We ran HSE06@PBE on trigonal Ga$_{4}$Se$_{3}$S (space group P3m1) and found that its calculated E$_{g}$ (direct) is 1.734 eV.

When orthorhombic CdZnF$_{4}$ (space group Cmmm) (under 9 GPa pressure) is calculated with HSE06@PBE, the calculated E$_{g}$ (direct) is 5.377 eV.

When rhombohedral PbZnSeTe (space group R3m) is calculated with revPBE (remark: doubtful: it relaxed to a cell whose proportions differ from the given one's by over 8%), the calculated energy gap is 0.89 eV.

When rock-salt PbTe (space group Fm$\bar{3}$m) (-2% strain applied along the [001] axis) is calculated with DFT-PBE, the ρ is 7.989 g/cc, the mean nearest-neighbor separation is 3.219 Å, the shortest Te nearest-neighbour distance is 3.219 Å, the distance from tellurium to the furthest atom in its first coordination sphere is 3.288 Å and the strain averaged over the two transverse directions is 0.100 %. Experiment gives unstrained PbTe (Fm-3m) a density of 8.16 g/cm³ (300 K).

We ran DFT-PBEsol on orthorhombic Pb$_{2}$ZrTiO$_{6}$ (space group Amm2) ((001) biaxial strain, ε = +2.25%) and found that its V/N is 13.7 Å3/atom.

We ran DFT-PBEsol on orthorhombic HfZrTi$_{2}$O$_{8}$ (space group Pmm2) (under 2.5 GPa pressure) and found that its distance from hafnium to the furthest atom in its first coordination sphere is 2.011 Å and its volume change is -1.346 %.

We ran PBE0@PBE on monoclinic MgGeO$_{3}$ (space group C2/m) and found that its calculated energy gap is 5.46 eV. In the lab, MgGeO3 (Pbca) shows an optical gap of 5.68 eV (polycrystal, 295 K, diffuse reflectance).

When rhombohedral TiSiC$_{2}$ (space group R3m) (+2.4% strain applied along the [0001] axis) is calculated with DFT-PBEsol, the calculated energy gap is 1.18 eV.

When trigonal Sr$_{3}$SnSe (space group P3m1) is calculated with DFT-PBEsol, the ΔE$_{f}$ is -0.98 eV per atom.

We ran DFT-PBEsol on orthorhombic ZrSi (space group Cmmm) and found that its unit-cell parameter a is 3.887 Å, its cell length b is 4.669 Å, its c lattice constant is 3.848 Å, its ρ is 5.673 g/cc and its mean nearest-neighbor separation is 2.735 Å. As measured, ZrSi (phase not stated) has a density of 5.654 g/cm³ (X-ray).

When orthorhombic MgCdZnO$_{3}$ (space group Imm2) (+3% uniaxial deformation along [100], cell otherwise fixed) is calculated with DFT-PBE, the mean nearest-neighbor separation is 2.058 Å, the shortest O nearest-neighbour distance is 2.012 Å and the distance from oxygen to the furthest atom in its first coordination sphere is 2.241 Å.

We ran r²SCANh on MgHg2STe2 (space group P3m1) (remark: doubtful: the run may have ended in a false, metastable or unconverged electronic or spin state) and found that its calculated energy gap is 0.25 eV.

When hexagonal WMo$_{3}$S$_{8}$ (space group P$\bar{6}$m2) is calculated with PET-MAD-S 1.6 (machine-learned potential) (remark: doubtful: it includes the strain energy of another functional's geometry), the ΔE$_{f}$ is -0.98 eV per atom.

We ran DFT-r2SCAN on rhombohedral Al$_{4}$Zr$_{2}$C$_{5}$ (space group R$\bar{3}$m) and found that its V/N is 12.0 Å3/atom. In the lab, Al4Zr2C5 (R3m) shows a volume of 11.86 Å³/atom (diffraction).

When orthorhombic Sn$_{5}$Ge$_{11}$ (space group Pmm2) ((010) plane strained biaxially by +1.5%, remaining dimensions unchanged) is calculated with GFN1-xTB (tight binding), the E$_{strained}$ − E$_{unstrained}$ is 5.553 meV per atom and the mean in-plane stress (negative in compression) is 2.120 GPa.

We ran HSE06@PBE on spinel ZnGa$_{2}$O$_{4}$ (space group Fd$\bar{3}$m) (+3.6% strain applied along the [111] axis) and found that its calculated energy gap is 4.01 eV.

We ran MACE-MPA-0 (machine-learned potential) on W3Re (space group Immm) (+1.5% uniaxial strain along [001]) and found that its V/N is 15.8 Å3/atom.

When tetragonal Ba$_{2}$TiSnSe$_{6}$ (space group P4/mmm) is calculated with DFT-PBEsol, the V/N is 27.3 Å3/atom.

We ran non-SCC DFTB+LJ (tight binding) on cubic BN and found that its calculated E$_{g}$ (direct) is 9.508 eV. Experimentally, BN (hexagonal (layered), P63/mmc) has a smallest direct gap of 6.42 eV (film, 300 K, photocurrent excitation spectroscopy).

When Sr2Sc2FeO6 (space group P1) is calculated with DFT-r2SCAN, the total magnetic moment per atom is 0.00 μB/atom.

When monoclinic RbAgAu$_{6}$S$_{4}$ (space group Cm) is calculated with DFT-PBE, the calculated E$_{g}$ (direct) is 1.015 eV.

When tetragonal CoCu$_{2}$Ga (space group P4mm) is calculated with DFT-PBEsol, the ΔE$_{f}$ is -0.04 eV per atom.

We ran DFT-PBEsol on PdLiAl4 (space group R-3m) (at 7.5 GPa) and found that its density of states within about 0.2 eV of the Fermi energy is 0.343 states/eV per atom.

When monoclinic CsH$_{2}$PO$_{4}$ (space group P2$_{1}$) is calculated with DFT-r2SCAN, the ε$_{s}$ is 5.8. Experimentally, CsH2PO4 (P21/m) has a static permittivity of 6.15 (285 K, at 9.5 GHz).